beta-InSe, freestanding sheet, 2 layers thick; HSEsol; electron affinity 4.41 eV; vs experiment: InSe (layered, R3m): electron affinity = 4.45 eV (few layers)
BiAlS3 (P3m1), sheet, 1 layer; DFT-LDA (remark: doubtful); electron affinity 3.78 eV
In6Ga2Se3S5, freestanding sheet; r²SCAN+D4 (remark: doubtful); electron affinity 4.13 eV
orthorhombic ordered In0.6Ga0.4As(1 0 0) slab (No. 44), 6.3 Å slab; DFT (PBEsol); electron affinity 4.62 eV
Ge2SSe (Pmc21), sheet, 3 layers; SCAN (remark: doubtful); electron affinity 3.52 eV
cubic SnS2(0 0 1) slab (No. 227), 7.8 Å slab; DFT (PBEsol); electron affinity 5.00 eV; vs experiment: SnS2 (2H polytype, hexagonal layered, P-3m1): electron affinity = 4.16 eV (single crystal, (001) face, 300 K, IPES and XPS secondary electron cut-off)
orthorhombic Ga2AlAsSb2(1 0 0) slab (No. 44), 8.6 Å slab; SCAN; electron affinity 4.26 eV
monoclinic TiGe2O6(0 0 1) slab (No. 5), 5.8 Å slab; DFT (PBE); electron affinity 4.62 eV
HfZrSe4 (C2/m), sheet, 1 layer; HSE06@PBE; electron affinity 4.72 eV
monoclinic CuGaSeTe(0 1 0) slab (No. 9), 12.3 Å slab; DFT (PBEsol); electron affinity 4.04 eV
Ruddlesden-Popper Ba2PbO4(0 0 1) slab, 20.1 Å slab; revPBE+D3(BJ); electron affinity 2.63 eV
zincblende GaN(1 1 0) slab (No. 216), 9.5 Å slab; PBEsol+D3; electron affinity 4.07 eV; vs experiment: GaN (wurtzite, P63mc): electron affinity = 4.1 eV (298 K)
alpha-quartz SiO2 (P3221), (0001) surface, 7.3 Å film; DFT (PBEsol); electron affinity 4.91 eV; vs experiment: SiO2 (amorphous): electron affinity = 0.9 eV (300 K, approximate)
trigonal CrPCl (No. 156), freestanding sheet, layer count 1; rev-vdW-DF2 (remark: doubtful); electron affinity 5.70 eV
delafossite CuRhO2(11-20) slab (No. 166), 9.2 Å slab; DFT (PBEsol); electron affinity 4.59 eV
orthorhombic PbCl2(0 1 0) slab, 4.5 Å slab; HSE06@PBE; electron affinity 3.70 eV